Within r²SCAN, Ba1 Cr1 Cu1 Te3(010) (P2_1/m, No. 11) (6.3 Å film) is found to have an average nearest-neighbor distance of 2.733 Å, a separation of the film's two opposite outermost atomic planes of 4.936 Å and a separation of the closest pair of atoms of 2.534 Å.

W3MoN4 (Pmn21) was studied in LAK, where its density of states N(E) averaged over approximately EF ± 0.4 eV equals 0.518 states/eV per atom.

Within r²SCAN, the neutral Ta vacancy (V_Ta) in Mo7 Ta1 (P4/mmm, No. 123) (32-atom cell) is found to have an average outward breathing displacement of the defect's nearest neighbours of -0.040 Å and a maximum host-atom displacement of 0.040 Å.

Within PET-OMAD-S (machine-learned potential), the (101) surface of Sc5Ir4In (P4/mmm) (9.2 Å film) is found to have an E_surf of 2.09 J/m^2.

Within HSE06, the (100) surface of SrTeF6 (C2/m) (8.9 Å film) is found to have a computed bandgap of 6.43 eV.

Within r²SCAN, Bi5 Hf1 La3 (P6_3/mcm, No. 193) is found to have an a of 9.863 Å and a unit-cell edge length c of 6.570 Å. Experimentally, it has a = 9.751, c = 6.509 Å (293 K, diffraction).

Pd1 Sc1 (Cmcm, No. 63) was studied in r2SCAN+D3(BJ)-ATM, where its volume equals 18.4 A^3/atom. In the lab, Pd1 Sc1 (Pm-3m) shows a volume of 17.69 Å³/atom (diffraction).

Neutral Ni on the Rh site (Ni_Rh) (site 2 of 3) in Al6 Ni1 Rh3 (P3m1, No. 156) (30-atom cell, from the pure elements) was studied in PBEsol, where its E_form equals 0.50 eV.